{"formula": "AgBiS", "sg": "Pnma", "case": "(010) surface, 6.6 Å film", "xc": "DFT-PBE", "E_vac − E_VBM [eV]": 4.82}
{"formula": "Pb4SnSe4Te", "sg": "R3m", "case": "(11-20) surface, 6.5 Å film", "xc": "DFT-HSE06", "E_vac − E_VBM [eV]": 4.65}
{"formula": "Cd2SeTe", "sg": "P3m1", "case": "(11-20) surface, 4.5 Å film", "xc": "DFT-PBE", "E_vac − E_VBM [eV]": 5.71}
{"formula": "MgScGaO4 (magnesium scandium gallium oxide)", "sg": "R3m, #160", "case": "(11-20) face, 8.2 Å thin film", "xc": "DFT-HSE06", "remark": "doubtful: the cells may differ in a second way, such as a distortion that only some of them made, so their differences needn't come from the stated change", "E_vac − E_VBM [eV]": 6.69}
{"formula": "3R-molybdenum diselenide", "case": "2D sheet, 3-layer slab", "xc": "revTPSS", "remark": "doubtful", "E_vac − E_VBM [eV]": 4.91}
{"formula": "alpha-cristobalite-like carbon dioxide", "case": "(1 0 0) face, 8.1 Å thin film", "xc": "HSE06@PBE", "E_vac − E_VBM [eV]": 9.62}
{"formula": "In5N2As3", "sg": "R3m, #160", "case": "(11-20) face, 7.9 Å thin film", "xc": "DFT-PBEsol", "E_vac − E_VBM [eV]": 4.94}
{"formula": "NbSiC2", "sg": "R3m, #160", "case": "(11-20) face, 6.4 Å thin film", "xc": "optB88-vdW", "E_vac − E_VBM [eV]": 4.44}
{"formula": "yellow-phase cesium lead triiodide", "case": "(0 1 0) face, 7.1 Å thin film", "xc": "DFT-PBEsol", "E_vac − E_VBM [eV]": 5.88, "measured": "CsPbI3 (orthorhombic perovskite, Pnma): ionisation energy 6.25 eV (film, UPS with fitted band onset)"}
{"formula": "silicon nitride", "case": "(0001) slab, thickness t ≈ 7 Å", "xc": "DFT-PBEsol", "E_vac − E_VBM [eV]": 5.82}
{"formula": "wurtzite cadmium telluride", "case": "(11-20) face, 9.2 Å thin film", "xc": "PBE+D3(BJ)", "E_vac − E_VBM [eV]": 5.37, "measured": "CdTe (phase not stated): ionisation energy 5.78 eV (photothreshold)"}
{"formula": "CuPt-ordered Ga0.5Al0.5As", "sg": "R3m, #160", "case": "(11-20) face, 4.0 Å thin film", "xc": "HSE06@PBE", "E_vac − E_VBM [eV]": 5.81}
{"formula": "Pt3S2Se4", "sg": "C2/m", "case": "sheet, 1 layer", "xc": "PBE+D3(BJ)", "E_vac − E_VBM [eV]": 5.88}
{"formula": "wurtzite ZnS", "sg": "P63mc", "case": "(11-20) surface, 7.6 Å film", "xc": "DFT-PBE", "E_vac − E_VBM [eV]": 6.25, "measured": "ZnS (phase not stated): ionisation energy 7.5 eV"}
{"formula": "Ga5NP3As", "sg": "Imm2, #44", "case": "(1 0 0) face, 7.5 Å thin film", "xc": "optB88-vdW", "E_vac − E_VBM [eV]": 5.15}
{"formula": "Zr3Se2S4", "sg": "P-1, #2", "case": "2D sheet, number of layers: 1", "xc": "r2SCAN+D3(BJ)", "E_vac − E_VBM [eV]": 6.47}